{"compound": "cubic ZnTe", "method": "PET-OMAD-S (machine-learned potential)", "cell volume per atom [Å^3/atom]": 28.0, "experiment": "volume = 28.22 Å³/atom (diffraction)"}
{"compound": "cubic ZnO", "space_group": "F-43m, cubic", "method": "rSCAN", "cell volume per atom [Å^3/atom]": 11.8, "experiment": "ZnO (P63mc): volume = 11.80 Å³/atom (diffraction)"}
{"compound": "trigonal TiSiC2", "space_group": "P3m1, trigonal", "system": "under uniaxial strain of +1% in the [0001] direction", "method": "PET-OMAD-S (machine-learned potential)", "cell volume per atom [Å^3/atom]": 11.6}
{"compound": "zinc-blende InSb", "method": "LAK", "cell volume per atom [Å^3/atom]": 37.6, "experiment": "volume = 34.12 Å³/atom (diffraction)"}
{"compound": "cubic AuSn3", "space_group": "Pm-3m, cubic", "method": "GGA-PBEsol", "cell volume per atom [Å^3/atom]": 23.7}
{"compound": "tetragonal InAl2PAs2", "space_group": "I-4m2, tetragonal", "method": "GGA-PBEsol", "cell volume per atom [Å^3/atom]": 23.6}
{"compound": "TiNiSi", "space_group": "F-43m", "system": "-1.2% uniaxial strain along [001]", "method": "PET-OMat-S (machine-learned potential)", "cell volume per atom [Å^3/atom]": 14.4, "experiment": "unstrained TiNiSi (Pnma): volume = 13.19 Å³/atom (diffraction)"}
{"compound": "rock-salt MgO", "system": "under biaxial strain of -1% in the (110) plane", "method": "vdW-DF", "cell volume per atom [Å^3/atom]": 9.8, "experiment": "unstrained MgO (Fm-3m): volume = 9.35 Å³/atom (300 K, diffraction)"}
{"compound": "body-centered cubic Mo", "method": "LDA", "cell volume per atom [Å^3/atom]": 15.1, "experiment": "volume = 15.58 Å³/atom (diffraction)"}
{"compound": "rock-salt NbC", "space_group": "Fm-3m, cubic", "method": "LDA", "cell volume per atom [Å^3/atom]": 10.8, "experiment": "volume = 11.16 Å³/atom (diffraction)"}
{"compound": "half-Heusler TiRhSb", "method": "PET-OMAD-S (machine-learned potential)", "cell volume per atom [Å^3/atom]": 18.6}
{"compound": "beta-CoAl", "method": "optB88-vdW", "cell volume per atom [Å^3/atom]": 11.7}
{"compound": "beta-SiC", "system": "under uniaxial strain of -2% in the [110] direction", "method": "revPBE+D3(BJ)", "cell volume per atom [Å^3/atom]": 10.0, "experiment": "unstrained SiC (F-43m): volume = 10.35 Å³/atom (diffraction)"}
{"compound": "rhombohedral BaHg", "space_group": "R-3m, rhombohedral", "method": "LDA", "cell volume per atom [Å^3/atom]": 32.8}
{"compound": "ScAlN2", "space_group": "P-4m2", "system": "+2% biaxial strain in the (001) plane", "method": "LDA", "cell volume per atom [Å^3/atom]": 12.1}
{"compound": "Ag3Ga", "space_group": "P-3m1", "method": "LDA", "cell volume per atom [Å^3/atom]": 16.2}